Simulation summary

compound & symmetry & system & method & volume [Å^3/atom] & expt. \\
\hline
epsilon-Ti2N & P42/mnm & -2% biaxial strain in the (110) plane & GFN1-xTB (tight binding) & 12.2 & unstrained Ti2N (P42/mnm): volume = 12.37 Å³/atom (diffraction) \\